When ScSe (scandium monoselenide) (Fm-3m, cubic) (on the lattice of ScS) is calculated with DFT-PBEsol, the C44 is 25.48 GPa, the direction-averaged Drude plasma frequency is 6.818 eV, the ρ_0λ averaged over transport directions is 8.712 10⁻¹⁶ Ω m² and the ν (Hill average) is 0.326. When Ruddlesden-Popper dibarium stannate (I4/mmm, tetragonal) (at 3 GPa) is calculated with DFT-PBEsol, the hole effective mass (harmonic mean over directions) is 1.560 m₀. We ran DFT (r2SCAN) on MgGeN2 (magnesium germanium nitride) (R-3m, rhombohedral) and found that its m_e* is 0.41 m₀. When face-centered tetragonal indium metal is calculated with DFT-PBE, the atomic volume is 28 Å³ per atom. Experiment gives In (I4/mmm) a volume of 26.14 Å³/atom (diffraction).